Computed values

We ran r2SCAN on Na$_3$WO$_4$Cl [#129] and found that its mean atomic volume is 16.4 Å³/atom. When it is measured, the volume is 16.83 Å³/atom (293 K, diffraction). When ZrGeTe4 [Cmc21] is calculated with r²SCAN+rVV10, the mean atomic volume is 29.9 Å³/atom. Experiment gives it a volume of 29.04 Å³/atom (150 K, diffraction). We ran r2SCAN on KTb2CuS4 [Cmcm] and found that its mean atomic volume is 22.9 Å³/atom. When KTb2CuS4 (Cmcm) is measured, the volume is 22.82 Å³/atom (diffraction). When In3PO4 [P63] is calculated with r2SCAN, the mean atomic volume is 18.1 Å³/atom. We ran r²SCAN+U on GdCrO4 [I4122] and found that its mean atomic volume is 13.6 Å³/atom. As measured, GdCrO4 (I41/amd) has a volume of 13.66 Å³/atom (diffraction). We ran r2SCAN on Ca$_3$Ta$_2$O$_8$ [#88] and found that its mean atomic volume is 13.1 Å³/atom. When Ba$_2$CdAs$_2$ [#36] is calculated with r²SCAN+rVV10, the mean atomic volume is 32.2 Å³/atom. Experimentally, Ba2CdAs2 (Cmc21) has a volume of 32.18 Å³/atom (150 K, diffraction). We ran r2SCAN on Rb2BaCr2O8 [R-3m] and found that its mean atomic volume is 16.6 Å³/atom. When Sc3GeS2 [Immm] is calculated with r2SCAN, the mean atomic volume is 18.8 Å³/atom. We ran r2SCAN on Ca$_5$P$_3$H [#193] and found that its mean atomic volume is 21.4 Å³/atom. We ran r2SCAN on BiInTeO$_6$ [#163] and found that its mean atomic volume is 13.8 Å³/atom. We ran r2SCAN on monazite-type CaSeO$_4$ and found that its mean atomic volume is 13.1 Å³/atom. When LaYO$_2$(O$_2$) [#8] is calculated with r2SCAN, the mean atomic volume is 14.1 Å³/atom. We ran r2SCAN on Rb$_6$Si$_2$O$_7$ [#14] and found that its mean atomic volume is 19.1 Å³/atom. In the lab, it shows a volume of 18.53 Å³/atom (diffraction). We ran r2SCAN on SrBi2B4O10 [P-1] and found that its mean atomic volume is 12.3 Å³/atom. We ran r2SCAN on aragonite-type EuCO$_3$ and found that its mean atomic volume is 12.8 Å³/atom. When Ag$_2$HgGeS$_4$ [#7] is calculated with r2SCAN, the mean atomic volume is 23.2 Å³/atom. When BaNb2O3(PO4)2 [R-3c] is calculated with r2SCAN, the mean atomic volume is 13.8 Å³/atom. We ran r2SCAN on Rb$_2$Zn$_3$S$_4$ [#72] and found that its mean atomic volume is 24.0 Å³/atom. We ran r2SCAN on Sr2CaO3 [Fddd] and found that its mean atomic volume is 16.0 Å³/atom. We ran r2SCAN on Ba$_2$MoO$_5$ [#33] and found that its mean atomic volume is 15.5 Å³/atom. When Ca2MgAs2 [Cmc21] is calculated with r²SCAN+rVV10, the mean atomic volume is 25.0 Å³/atom. We ran r2SCAN on ordered Mg$_{0.25}$Zn$_{0.75}$F$_2$ [#8] and found that its mean atomic volume is 13.2 Å³/atom. We ran r2SCAN on Sr2FeN2 [P-1] and found that its mean atomic volume is 18.5 Å³/atom. We ran r²SCAN+U on Fe3O4 [Imma] and found that its mean atomic volume is 10.7 Å³/atom. Experiment gives Fe3O4 (Fd-3m) a volume of 10.56 Å³/atom (diffraction). When SrMoSiO$_5$ [#15] is calculated with r²SCAN+U, the mean atomic volume is 12.8 Å³/atom. When HfTe$_5$ [#8] is calculated with r²SCAN+rVV10, the mean atomic volume is 32.4 Å³/atom. Experiment gives HfTe5 (Cmcm) a volume of 32.95 Å³/atom (diffraction). We ran r2SCAN on Nd$_2$TiO$_5$ [#62] and found that its mean atomic volume is 14.8 Å³/atom. Experiment gives Nd2TiO5 (Pnma) a volume of 14.61 Å³/atom (diffraction). We ran r2SCAN on NpCuPO [#129] and found that its mean atomic volume is 14.8 Å³/atom. Measurements on NpCuPO (P4/nmm) find a volume of 14.57 Å³/atom (100 K, diffraction). We ran r2SCAN on BaAu$_2$F$_8$ [#82] and found that its mean atomic volume is 16.4 Å³/atom. As measured, it has a volume of 16.55 Å³/atom (diffraction). We ran r2SCAN on wadeite-type Rb$_2$TiSi$_3$O$_9$ and found that its mean atomic volume is 13.8 Å³/atom. Experimentally, Rb2TiSi3O9 (P63/m) has a volume of 13.65 Å³/atom (diffraction). When ordered Mg$_{0.5}$Cd$_{0.5}$Se$_{0.5}$S$_{0.5}$ [#156] is calculated with r²SCAN+rVV10, the mean atomic volume is 25.4 Å³/atom.